hexagonal Al<sub>4</sub>SiC<sub>4</sub>; vdW-DF-cx (remark: doubtful: it includes the strain energy of another functional's geometry); formation energy: -0.13 eV atom⁻¹
Y<sub>2</sub>Pt<sub>3</sub>Pd<sub>3</sub> [Pmmm, #47], +1% biaxial strain parallel to (001); TPSS; calculated energy band gap: 0.00 eV
ordered Sc<sub>0.5</sub>Ga<sub>0.5</sub>N [P-3m1, #164], same cell size and shape as InGaN<sub>2</sub>; r2SCAN; electron effective mass m*: 0.34 m_e
Bi<sub>2</sub>MoO<sub>6</sub> [I-42m, #121]; evGW0@r2SCAN; calculated energy band gap: 3.90 eV; vs lab value: Bi2MoO6 (orthorhombic gamma (Aurivillius), Pca21): band gap = 2.64 eV (powder, UV-visible diffuse reflectance)
cesium tetrabromomanganate [I4/mmm, #139]; PBEsol (remark: not the ground state); θ<sub>D</sub> from the mean sound velocity: 132.4 K
TiFeNiGa [F-43m, #216]; PET-OMat-S (machine-learned potential) (remark: not the ground state); lowest q = 0 optical phonon frequency ν<sub>opt</sub> (minus sign if imaginary): 200.1 cm-1
Au<sub>2</sub>Ag<sub>3</sub> [P2/m, #10]; MS-PBEl; formation energy: -0.05 eV atom⁻¹
Br [Cmce]; vdW-DF-cx; calculated energy band gap: 1.03 eV
Zr<sub>4</sub>AsSe<sub>5</sub> [C2/m, #12]; LDA; mean density of states in a window of roughly ±0.2 eV centred on E<sub>F</sub>: 0.420 states/eV per atom
Cs<sub>2</sub>Cu<sub>2</sub>HfSe<sub>4</sub> [P2, #3], C222 chemical order, 50% hetero-pairs; MACE-MPA-0+D3(BJ) (machine-learned potential); volume: 28.0 Å³ per atom
HfMo<sub>2</sub>Sn [P2<sub>1</sub>/m, #11]; PBEsol; formation energy: -0.07 eV atom⁻¹
Nb<sub>5</sub>Pb [Cmmm, #65]; HSE06; volume: 18.6 Å³ per atom
VMnFeIn [F-43m, #216]; PBEsol (remark: doubtful); C12: 151.7 GPa; C44: 96.44 GPa; maximum spin magnetic moment on a single atom: 1.085 μ_B; VRH Poisson's ratio: 0.314; polycrystalline longitudinal sound velocity: 5.914 km/s; isotropic aggregate V<sub>S</sub>: 3.081 km/s
Cs<sub>2</sub>LiVI<sub>6</sub> [P-3m1, #164]; r2SCAN; mean density of states in a window of roughly ±0.2 eV centred on E<sub>F</sub>: 0.546 states/eV per atom; spin polarization near the Fermi level: 99.94 %; maximum spin magnetic moment on a single atom: 2.053 μ_B
Li4AlGa3O8 [P1]; r2SCAN; hole effective mass m<sub>h</sub>* harmonically averaged over directions: 1.298 m_e
C<sub>4</sub>F<sub>12</sub>O<sub>5</sub>Sb<sub>2</sub> [C2/c, #15], under 3 GPa pressure; HSE06+D3(BJ); calculated smallest direct gap: 6.243 eV